Simulation summary

Compound; Space group; Method; Remark; Bulk elastic modulus [GPa]; expt.
LaY3Si4; Amm2; MACE-MPA-0 (machine-learned potential); -; 74; -
Cr3Fe2Ir4; Immm; MACE-MPA-0 (machine-learned potential); not the ground state; 214; -
Cs₂MgCdSb₂; P4̄m2, #115; r²SCAN; -; 19; -
W₂RuNi; I4/mmm, #139; MACE-MPA-0 (machine-learned potential); -; 317; -
NbV₃Cr₂Co₂; I4mm, #107; r²SCAN; doubtful; 164; -
Fe₄NiAl₃; Cmmm, #65; EAM (force field); -; 104; -
Ru₉Ir₇; P3m1, #156; SevenNet-0 (machine-learned potential); -; 308; -
CoOsF₆; R3̄, #148; CHGNet 0.3.0 (machine-learned potential); -; 28; -
CuAgIn₄As₂Te₄; C222, #21; PET-OMat-S+D3(BJ) (machine-learned potential); -; 49; -
La4PSe3; I4/mmm; r²SCAN; -; 74; -
Zr₃C; R3̄m, #166; PET-MAD-S 1.6 (machine-learned potential); -; 103; -
Ir₂AgPt₃Ni₂Al₈; Amm2, #38; PET-OMat-S (machine-learned potential); doubtful: it relaxed to a cell whose proportions differ from the given one's by over 8%; 159; -
Ti₂RuNiSb₂; I4̄2d, #122; SevenNet-l3i5 (machine-learned potential); -; 129; -
Mg₅Zr₄; I4/mmm, #139; SevenNet-l3i5 (machine-learned potential); -; 56; -
La₄SOSe₄; Amm2, #38; SevenNet-l3i5+D3(BJ) (machine-learned potential); -; 70; -
Zn₃CuSn₃SiP₈; C2, #5; PET-MAD-S 1.6 (machine-learned potential); -; 72; -
MgPbSnSe3; P3m1; PET-OMAD-S (machine-learned potential); -; 53; -
ScZr3S; Pm-3m; r²SCAN; -; 107; -
TiTaNbRh; F4̄3m, #216; MACE-MPA-0 (machine-learned potential); -; 244; -
NiSbTe; P2₁3, #198; MACE-MPA-0 (machine-learned potential); -; 75; -
Ba₃Ag₅; Cmcm, #63; GGA-PBEsol; -; 34; -
Ni₅Au₄; I4/mmm, #139; MACE-MPA-0 (machine-learned potential); -; 152; -
LuPO₄; P4/nbm, #125; GGA-PBEsol; -; 174; LuPO4 (I41/amd): bulk modulus 169.3 GPa (Hill average of elastic constants measured by Brillouin scattering)
TiNbMo₄; Cmmm, #65; PET-OMat-S (machine-learned potential); -; 210; -
Hf₅CoZn₄; P4/mmm, #123; SevenNet-l3i5 (machine-learned potential); doubtful: it relaxed to a cell whose proportions differ from the given one's by over 8%; 125; -
Y2ScGe2; P4/mbm; SevenNet-0 (machine-learned potential); -; 73; -
Nb₄NiAs; P4/mcc, #124; MACE-MPA-0 (machine-learned potential); -; 194; -
CsSrCaO₆I; R3, #146; SevenNet-0 (machine-learned potential); -; 64; -
RuRhPtAl₃; Amm2, #38; GGA-PBEsol; -; 215; -
PtPd₂Te₃Se₃; P3m1, #156; PET-OMat-S (machine-learned potential); -; 54; -
In₂AlGaSe₄; Pm, #6; GGA-PBEsol; -; 34; -
Rb₄ZnP₂; R3̄m, #166; GGA-PBEsol; -; 16; -